Simulation summary

With r2SCAN, we obtain for BAlAs2 in P-3m1 a cell volume per atom of 15.3 Å^3/atom.

With RPBE, we obtain for zinc-blende SiGe in F-43m a bulk modulus of 70 GPa.

With SCAN, we obtain for ordered Ge0.25Si0.75O2 in C2/m ((001)-plane biaxial strain: +1%) an average electron effective mass of 0.44 m_e.

Calculations on Co7Pd3 in P3m1 with PET-OMat-S (machine-learned potential) yield a GH of 79.67 GPa, an isotropic Young's modulus in the Voigt–Reuss–Hill (VRH) scheme of 208.2 GPa, an elastic stiffness constant C11 of 301.3 GPa, an elastic stiffness constant C12 of 137.2 GPa, an elastic stiffness constant C13 of 106.8 GPa and an elastic stiffness constant C33 of 311.9 GPa.

Calculations on Sn2GeSe6 in P-31m with GW (G0W0 from PBE) yield a computed minimum vertical band gap of 1.240 eV.

Calculations on ordered CuAl0.5Ga0.5O2 in Imm2 (+1% (001) biaxial strain, out-of-plane dimension fixed) with r2SCAN yield a strain energy Es of 3.024 meV atom⁻¹ and an average of the two in-plane principal stresses (tension taken as positive) of 4.917 GPa.

Calculations on HfW3Si4 in Pmm2 with PBE (remark: doubtful: it includes the strain energy of another functional's geometry) yield a formation energy of -0.11 eV/atom.

Calculations on SnSi5C6 in R3 ((0001)-plane biaxial strain: -1.6%) with MACE-MPA-0 (machine-learned potential) yield a strain energy Es of 9.148 meV atom⁻¹ and an average of the two in-plane principal stresses (tension taken as positive) of -8.302 GPa.

With MACE-MPA-0 (machine-learned potential), we obtain for Pb2ZrNbO6 in P4mm a lowest optical-branch frequency at the BZ center (negative for an imaginary mode) of 29.11 cm^-1.

Calculations on ordered NaCl0.8I0.2 in P4/mmm with PBE yield a formation energy of -1.57 eV/atom.

With PET-MAD-S 1.6 (machine-learned potential), we obtain for Y3GaP4 in Pm-3m (in the Y3InP4 lattice) a GH of 43.69 GPa, an isotropic Young's modulus in the Voigt–Reuss–Hill (VRH) scheme of 109.8 GPa, an elastic stiffness constant C11 of 170.4 GPa, an elastic stiffness constant C12 of 27.34 GPa, an elastic stiffness constant C44 of 31.05 GPa and a polycrystalline Poisson's ratio ν (Hill average) of 0.256.

Calculations on BaFe2HfO6 in P4/mmm with PBEsol yield a cell volume per atom of 10.5 Å^3/atom.

With PBEsol+U, we obtain for Na3Cr3GeO8 in P2/m a maximum site-projected spin moment of 2.482 μB.

Calculations on SrCaTiO4 in I4mm with SevenNet-0 (machine-learned potential) yield a cell volume per atom of 13.3 Å^3/atom.

With SevenNet-l3i5 (machine-learned potential), we obtain for NbAs in I41md (on the lattice of NbP) an elastic stiffness constant C44 of 75.19 GPa, a polycrystalline Poisson's ratio ν (Hill average) of 0.369, a longitudinal wave velocity of the polycrystalline aggregate of 6.745 km s⁻¹, a vt (polycrystal) of 3.073 km s⁻¹ and a Debye temperature (elastic) of 408.2 K. Measurements on unstrained NbAs (Weyl semimetal phase, I41md) find a Debye temperature of 450 K (single crystal, calorimetric, thermal relaxation calorimetry).

With r2SCAN, we obtain for bcc In a cell volume per atom of 26.7 Å^3/atom. As measured, In (I4/mmm) has a volume of 26.02 Å³/atom (diffraction).

With revPBE, we obtain for MoSiC2 in P3m1 (ordered P3m1 structure with 38% unlike-atom pairs) a D(E) averaged from about 0.4 eV below to about 0.4 eV above EF of 0.433 states/eV per atom.

Calculations on Ge3Si5 in Pm with PBEsol yield a formation energy of 0.02 eV/atom.

With PBEsol0, we obtain for ordered AlAs0.5Sb0.5 in R3m ((0001)-plane biaxial strain: +0.75%) a computed band gap of 1.76 eV.

Calculations on barium monoferrite (BaFe2S4) in I4/m (+1.6% biaxial strain in the (001) plane) with r2SCAN yield a cell volume per atom of 23.5 Å^3/atom.

Calculations on Co2Ni2SiGe3 in Pm (+1.6% biaxial strain in the (001) plane) with PBEsol yield a D(E) averaged from about 0.2 eV below to about 0.2 eV above EF of 0.383 states/eV per atom, a strain energy Es of 5.393 meV atom⁻¹ and an average of the two in-plane principal stresses (tension taken as positive) of 4.316 GPa.

Calculations on Tl-1201 (Ba2CuTlO5) ((001)-plane biaxial strain: +2%) with MACE-MPA-0 (machine-learned potential) yield a strain energy Es of 5.771 meV atom⁻¹ and an average of the two in-plane principal stresses (tension taken as positive) of 2.764 GPa.

Calculations on Pb3STe2 in Cmmm with PBEsol yield a cell volume per atom of 31.1 Å^3/atom.

Calculations on Ni4AgAuSn2 in R3m with PBEsol yield a ρ of 11.14 g cm⁻³, a ⟨dNN⟩ of 2.644 angstrom, a lattice parameter a of 4.340 angstrom, a unit cell dimension c of 21.29 angstrom and an Au-site bond length averaged over the 8 nearest neighbours of 2.659 angstrom.